formula & space group & case & theory & remark & volume per atom [Å^3/atom] & experiment \\
\hline
GaSe & Fm-3m & - & OFR2 & - & 20 & GaSe (P63/mmc): volume 24.13 Å³/atom (diffraction) \\
GaAsTe2 & R-3m & - & AM05 & - & 25 & - \\
NaS & R3m & - & r2SCAN meta-GGA & - & 22 & NaS (R-3m): volume 26.23 Å³/atom (diffraction) \\
D022 TaAl3 & I4/mmm & +2% biaxial strain in the (001) plane & MACE-MPA-0 (machine-learned potential) & - & 16 & unstrained TaAl3 (I4/mmm): volume 15.75 Å³/atom (293 K, diffraction) \\
MgAg2SnS4 & P-42m & -1% biaxial strain in the (001) plane & SOGGA & - & 23 & - \\
AlNbO4 & P2/c & -2% (100) biaxial strain & r2SCAN meta-GGA & - & 10 & - \\
TiPdAs & P-62m & - & HSE06 hybrid DFT & doubtful & 16 & - \\
MgNiAgIn & F-43m & - & DFT (PBEsol) & - & 16 & - \\
Ba2HfS4 & I4/mmm & -1.5% (001) biaxial strain & DFT (PBEsol) & - & 26 & - \\
Y3Sc2InN6 & C2/m & - & r²SCAN0 & - & 13 & - \\
Pd4CuGaAs & P4/mmm & - & DFT (PBEsol) & - & 15 & - \\
SrZrCu2Zn2 & P-3m1 & - & r²SCAN+SOC & - & 20 & - \\